Calculations on MoSiC2 in P63mc (-1% uniaxial strain along [0001]) with PBEsol yield a mean transverse strain of 0.275 %.

Calculations on ferroelectric orthorhombic ZrO2 ((001) biaxial strain, ε = -2%) with HSE06@PBE yield a calculated smallest direct gap of 5.899 eV. As measured, unstrained ZrO2 (monoclinic, P21/c) has a smallest direct gap of 5.3 eV (electron energy loss spectroscopy).

Calculations on ordered Hf0.75Ti0.25S2 in P2/m, no. 10 with LDA (remark: doubtful: the gap is so narrow that the bands may be inverted) yield an electron effective mass of 0.60 m_e.

With PBEsol, we obtain for CuBiOTe in P4/nmm, no. 129 ((100) biaxial strain, ε = +1%) (remark: doubtful) a density of states within about 0.2 eV of the Fermi level of 0.095 states/eV per atom.

With PBE, we obtain for platinum silicide (PtSi) in F-43m, no. 216 (remark: doubtful: it includes the strain energy of another functional's geometry) a formation energy of -0.36 eV/atom. Experiment gives PtSi (Pnma) a formation enthalpy of -120 kJ/mol (298.15 K).

Calculations on ordered In0.25Al0.75N in Cm, no. 8 (uniaxially strained by +1% along [001]) with PBE+D3(BJ) yield a calculated band gap of 2.23 eV.

Calculations on ScInN2 in P4/mmm with SevenNet-l3i5+D3(BJ) (machine-learned potential) yield a volume of 12.0 Å³/atom.

Calculations on NaNiOF2 in P-1, no. 2 with PBE+U yield a magnetic moment of 0.00 μB/atom.

With r2SCAN, we obtain for cadmium mercury zinc telluride (CdHgZnTe3) in Imm2, no. 44 ((001) biaxial strain, ε_∥ = +3%, ε_⊥ = 0) a hole mass (harmonic mean over directions) of 0.124 m_e and a mean in-plane stress, positive in tension of 2.407 GPa.

With r2SCAN, we obtain for wurtzite GaAs ((0001) biaxial strain, ε = +2.4%) a lowest optical phonon at the zone centre (negative if imaginary) of 60.91 cm⁻¹.

With PBE, we obtain for MoSi2-type Cr2Al (uniaxially strained by +2% along [110]) a mean transverse strain of -0.507 %.

With HSE06@PBE, we obtain for barium magnesium phosphide (BaMg2P2) in P-3m1, no. 164 ((10-10) biaxial strain, ε = +2.4%) a calculated band gap of 1.65 eV.

With LDA, we obtain for Mg4CuO5 in R-3m a calculated band gap of 0.00 eV.

Calculations on gadolinium iron arsenide (GdFe4As2) in P42/mnm, no. 136 with PBE+U yield a volume of 14.7 Å³/atom.

With r2SCAN, we obtain for lithium iron nickel oxide (Li3Fe3NiO8) in R-3m, no. 166 a formation energy of -1.72 eV/atom.

Calculations on tantalum vanadium oxide (TaVO5) in Pnma, no. 62 ((001) biaxial strain, ε = -2.4%) with r2SCAN yield a lattice constant a of 11.63 Å, a lattice constant b of 5.426 Å, a lattice constant c of 7.186 Å, a density of 4.568 g/cm³, a mean distance to the nearest neighbour of 1.754 Å and a shortest distance from V to its first shell of neighbours of 1.689 Å. Measurements on TaVO5 (Pnma) find a = 11.86, b = 5.516, c = 6.928 Å (diffraction, on the paper's own axes).